Simulation summary

When Cd substituting for In in InSeS [P21/c] (1 in 8) is calculated with TASK, the calculated widest gap near the Fermi level is 2.222 eV and the calculated gap between filled and empty levels is 0.000 eV. We ran DD-r²SCANH on Mg substituting for Ge in alpha-PbO2-type GeO2 [Pbcn] (1 in 8) and found that its calculated widest gap near the Fermi level is 2.571 eV, its net spin moment of the cell is 2 μB and its largest spin moment on one atom is 0.624 μB. In experiments on undoped GeO2 (rutile, P42/mnm), the band gap is 4.6 eV. We ran B1WC on Ga₄MgO₈Zn [R3m] and found that its calculated widest gap near the Fermi level is 3.757 eV and its calculated gap between filled and empty levels is 3.757 eV. In the lab, Zn0.5Mg0.5Ga2O4 (alloy, spinel, Fd-3m) shows an optical gap of 4.75 eV (single crystal, pseudo-direct, optical absorption). When a neutral vacant tellurium site (site 8 of 8) in BiSb₅SeTe₈ [P1] (calculated in a cell of 30 atoms) is calculated with evGW@r²SCAN, the calculated widest gap near the Fermi level is 0.343 eV and the calculated gap between filled and empty levels is 0.343 eV. When N₆Zn [P1] is calculated with LDA, the calculated widest gap near the Fermi level is 3.769 eV and the calculated gap between filled and empty levels is 3.769 eV. We ran HSE06 on a substitutional hydrogen impurity at the oxygen site in gamma-GeMg₂O₄ (1 of 32 replaced) and found that its calculated widest gap near the Fermi level is 2.796 eV, its calculated gap between filled and empty levels is 1.858 eV, its net spin moment of the cell is 1 μB and its largest spin moment on one atom is 0.166 μB. In experiments on GeMg2O4 (spinel, Fd-3m), the optical gap is 5.1 eV (film, spectroscopic ellipsometry). When neutral sulfur on the mercury site in Cd₄Hg₂S₅Te [C222] (calculated in a cell of 24 atoms) is calculated with vdW-DF-cx, the calculated widest gap near the Fermi level is 0.685 eV and the calculated gap between filled and empty levels is 0.685 eV. We ran HSE06 on a substitutional selenium impurity at the tellurium site (8-fold site) in SrTe₂ [Pnma] (doped with 12.5% selenium) and found that its calculated widest gap near the Fermi level is 0.693 eV and its calculated gap between filled and empty levels is 0.693 eV. When a neutral As-on-P antisite (site 2 of 2) in Ga4PAs3 [Pm] (32-atom cell) is calculated with HISS, the calculated widest gap near the Fermi level is 2.101 eV and the calculated gap between filled and empty levels is 2.101 eV. When Ga4PAs3 (alloy, F-43m) is measured, the band gap is 1.72 eV (film, photoluminescence). We ran AM05 on Br₂I₄PtRb₂ [I4/mmm] and found that its calculated widest gap near the Fermi level is 0.409 eV and its calculated gap between filled and empty levels is 0.409 eV. We ran HSE12 on a neutral vacant tellurium site (site 3 of 3) in a sheet of Bi₂Te₃ (calculated in a cell of 30 atoms) and found that its calculated widest gap near the Fermi level is 1.203 eV and its calculated gap between filled and empty levels is 1.203 eV. We ran PBE0 on a substitutional molybdenum impurity at the tungsten site in O₃W [Pbcm] (1 of 8 replaced) and found that its calculated widest gap near the Fermi level is 3.395 eV and its calculated gap between filled and empty levels is 3.395 eV. Experiment gives undoped O3W (monoclinic, P21/c) a band gap of 2.8 eV. We ran HSE06+D3(BJ) on a neutral vacant molybdenum site (site 1 of 3) in Mo₃S₆Se₄W₂ [Cm] (calculated in a cell of 30 atoms) and found that its calculated widest gap near the Fermi level is 0.408 eV and its calculated gap between filled and empty levels is 0.376 eV. We ran WC on Al₂MoO₆ [P4₂/mnm] and found that its calculated widest gap near the Fermi level is 0.777 eV and its calculated gap between filled and empty levels is 0.777 eV. When neutral magnesium on the cadmium site (site 1 of 2) in ordered Mg₀.₅Cd₀.₅S [P3m1] (calculated in a cell of 32 atoms) is calculated with r²SCAN0, the calculated widest gap near the Fermi level is 3.990 eV and the calculated gap between filled and empty levels is 3.990 eV. When neutral interstitial hydrogen in AlF₆MnTl [P312] (calculated in a cell of 27 atoms) is calculated with DD-r²SCANH (remark: doubtful), the calculated widest gap near the Fermi level is 6.306 eV. We ran DSH on Ni2VPO7 [Cm] and found that its calculated widest gap near the Fermi level is 4.575 eV, its calculated gap between filled and empty levels is 4.575 eV and its largest spin moment on one atom is 1.842 μB. When a neutral vacant zinc site in CdIn₄O₈Zn [R3m] (calculated in a cell of 56 atoms) is calculated with r²SCAN, the calculated widest gap near the Fermi level is 0.982 eV and the calculated gap between filled and empty levels is 0.000 eV. We ran HSE06 on Ta substituting for Hf in Y2HfO5 [C2/c] (1 in 4) and found that its calculated widest gap near the Fermi level is 4.250 eV, its calculated gap between filled and empty levels is 1.718 eV, its net spin moment of the cell is 1 μB and its largest spin moment on one atom is 0.437 μB. When Br₂Cl₂In₂Pb [P1̄] is calculated with r²SCAN+rVV10, the calculated widest gap near the Fermi level is 1.949 eV and the calculated gap between filled and empty levels is 1.949 eV. When Ba₂In₂O₅ [Ima2] is calculated with HSE06, the calculated widest gap near the Fermi level is 2.288 eV and the calculated gap between filled and empty levels is 2.288 eV. Experiment gives Ba2In2O5 (Ima2) an optical gap of 2.94 eV (at an unstated temperature, by diffuse reflectance spectroscopy, on a polycrystal). When a substitutional niobium impurity at the zirconium site (site 1 of 3) in HfS₇SeZr₃ [P3m1] (1 of 9 replaced) is calculated with HSE06+D3(BJ) (remark: doubtful), the calculated widest gap near the Fermi level is 0.388 eV, the net spin moment of the cell is 0.500 μB and the largest spin moment on one atom is 0.290 μB. When wolframite-type ScNbO4 [P2/c] is calculated with TASK, the calculated widest gap near the Fermi level is 4.485 eV and the calculated gap between filled and empty levels is 4.485 eV. As measured, ScNbO4 (P2/c) has a band gap of 4.8 eV (monoclinic wolframite-type, powder, UV-vis diffuse reflectance). When a neutral O vacancy (next to 2 Ga) in BiGaO3 [P21/c] (40-atom cell) is calculated with r²SCANh, the calculated widest gap near the Fermi level is 2.923 eV and the calculated gap between filled and empty levels is 2.923 eV. When a substitutional selenium impurity at the oxygen site (site 1 of 2) in As₂CdLa₂O₂Zn [P4̄m2] (1 of 16 replaced) is calculated with r²SCAN, the calculated widest gap near the Fermi level is 1.171 eV and the calculated gap between filled and empty levels is 1.171 eV. We ran revM11 on triclinic Mg₂O₇V₂ and found that its calculated widest gap near the Fermi level is 10.02 eV and its calculated gap between filled and empty levels is 10.02 eV. When neutral interstitial lithium in Cl₂FRb [P4/mmm] (calculated in a cell of 32 atoms) is calculated with DD-RSH-CAM, the calculated widest gap near the Fermi level is 4.872 eV, the calculated gap between filled and empty levels is 4.872 eV, the net spin moment of the cell is 1 μB and the largest spin moment on one atom is 0.430 μB. We ran PBEsol on In2GaAlN4 [I-4] and found that its calculated widest gap near the Fermi level is 0.951 eV and its calculated gap between filled and empty levels is 0.951 eV. When gamma-TeO2 [P212121] is calculated with HSE06, the calculated widest gap near the Fermi level is 4.239 eV and the calculated gap between filled and empty levels is 4.239 eV. When TeO2 (P41212) is measured, the optical gap is 3.69 eV (from a Tauc plot for an indirect gap, at room temperature, by diffuse reflectance, on a powder). We ran HSE06 on a substitutional bismuth impurity at the hafnium site in ordered Hf₀.₅Zr₀.₅O₂ [I4₁md] (1 of 4 replaced) and found that its calculated widest gap near the Fermi level is 3.343 eV, its calculated gap between filled and empty levels is 1.067 eV, its net spin moment of the cell is 1 μB and its largest spin moment on one atom is 0.170 μB. When ordered Sc₀.₅Al₀.₅N [P4mm] is calculated with HSE06, the calculated widest gap near the Fermi level is 1.330 eV and the calculated gap between filled and empty levels is 1.330 eV. We ran HSE06 on a substitutional antimony impurity at the tellurium site (next to 1 Be) in BeCd₄Te₅ [Cm] (1 of 15 replaced) and found that its calculated widest gap near the Fermi level is 1.498 eV and its calculated gap between filled and empty levels is 0.000 eV.